Simulation summary

ordered Hf0.5Zr0.5S2 (No. 7) by SCAN (remark: doubtful: it includes the strain energy of another functional's geometry) => enthalpy of formation -1.73 eV per atom
CdPO3 (No. 146), ε_[0001] = +1.2%, uniaxial by PBEsol (remark: doubtful) => reciprocal of the direction-averaged inverse hole effective mass 5.416 m0
AgLiNb2O6 (No. 146) by SevenNet-0 (machine-learned potential) => volume 12.2 A^3/atom
ordered Cd0.75Zn0.25S (No. 156) by PET-OMAD-S (machine-learned potential) => volume 23.3 A^3/atom
rock-salt TiN (Fm-3m) by PBE => volume 9.6 A^3/atom [lab value: volume = 9.51 Å³/atom (diffraction)]
CsAuO (Cmcm) by HSE06 => computed minimum direct band gap 2.553 eV
LaScAl2O6 (R32) by LDA => enthalpy of formation -3.56 eV per atom
wurtzite AlN (P63mc), +0.8% biaxial strain in the (11-20) plane by MEAM (force field) => volume 10.5 A^3/atom [lab value: unstrained AlN (P63mc): volume = 10.43 Å³/atom (diffraction)]